SrAl2HfO6 in R32 by LDA (remark: doubtful: it includes the strain energy of another functional's geometry) → E_f -3.64 eV per atom
ordered Hf₀.₅Ti₀.₅O₂ in P4̄m2 by BLYP → E_f -3.26 eV per atom [experiment: HfTiO4 (orthorhombic alpha-PbO2 type, disordered, Pbcn): formation enthalpy = -2034 kJ/mol (powder, 298 K, oxide-melt solution calorimetry with tabulated oxide enthalpies)]